Calculated properties

1. GaIn2As3 in Cc, No. 9: SevenNet-0 (machine-learned potential) mean atomic volume 28 Å^3/atom
2. AlBSb2 in P3m1: GGA-PBEsol mean atomic volume 23 Å^3/atom
3. ZrHf2GeO8 in R3m, No. 160: GGA-PBEsol mean atomic volume 10 Å^3/atom
4. Ga5N2P3 in Imm2, No. 44, pressurized to 3 GPa: r²SCAN mean atomic volume 16 Å^3/atom
5. Sb2Se3 in Pnma, -1.5% biaxial strain in the (100) plane: PET-MAD-S 1.6+D3(BJ) (machine-learned potential) mean atomic volume 28 Å^3/atom; vs observed: unstrained Sb2Se3 (Pnma): volume = 26.92 Å³/atom (diffraction)
6. PbAs2Se2Te2 in R-3m: PBE+rVV10L mean atomic volume 27 Å^3/atom
7. MnVN in I41md, No. 109, +3% axial strain in the [100] direction: GGA-PBE (remark: doubtful) mean atomic volume 10 Å^3/atom
8. skutterudite Ru4LaP12, -1.5% equibiaxial strain in (001): GGA-PBEsol mean atomic volume 15 Å^3/atom